r2SCAN meta-GGA gives Ga5P2Sb3 (Imm2) an atomic volume of 25 Å3/atom.

Experiment gives MnO2 (P42/mnm) a volume of 9.30 Å³/atom (diffraction). DFT (PBEsol) gives pyrolusite (manganese dioxide) (remark: not the ground state) an atomic volume of 9 Å3/atom.

SevenNet-l3i5 (machine-learned potential) gives HfZr2CN2 (Imm2) an atomic volume of 12 Å3/atom.

DFT-LDA predicts that Cu1 In4 Mg1 S8 (#216) has an atomic volume of 21 Å3/atom.

DFT (PBEsol) gives Pb5S3Te2 (R-3m) an atomic volume of 28 Å3/atom.

r²SCAN+D3(BJ)-ATM predicts that Sc3InN4 (P4/mmm) has an atomic volume of 12 Å3/atom.

PBEsol+D3(BJ) predicts that zinc-blende aluminum phosphide (#216) has an atomic volume of 20 Å3/atom.

Measurements on Zr (Im-3m) find a volume of 23.72 Å³/atom (diffraction). PET-MAD-S 1.6 (machine-learned potential) gives fcc zirconium an atomic volume of 24 Å3/atom.

As measured, CaCl2 (Pnnm) has a volume of 28.09 Å³/atom (diffraction). PET-MAD-S 1.6+D3(BJ) (machine-learned potential) gives calcium chloride (CaCl2) (#164) an atomic volume of 28 Å3/atom.

SevenNet-l3i5 (machine-learned potential) predicts that Ag2 Co8 Cu1 Ir1 (#6) has an atomic volume of 13 Å3/atom.

DFT (PBE) gives As1 Be6 Bi1 P2 (#42) an atomic volume of 15 Å3/atom.

When In2O3 (R-3c) is measured, the volume is 12.61 Å³/atom (diffraction). PET-OMat-S (machine-learned potential) gives corundum-type indium oxide an atomic volume of 13 Å3/atom.

PET-MAD-S 1.6 (machine-learned potential) gives H4 Hf1 Zr1 (#12) (remark: doubtful: it relaxed to a cell whose proportions differ from the given one's by over 8%) an atomic volume of 9 Å3/atom.

DFT (PBE) predicts that La1 S3 Y2 (#71) has an atomic volume of 23 Å3/atom.

r2SCAN meta-GGA predicts that lutetium hexaboride (LuB6) (#221) has an atomic volume of 10 Å3/atom.

EAM (force field) predicts that Au1 Cu2 Ni1 (#10) has an atomic volume of 13 Å3/atom.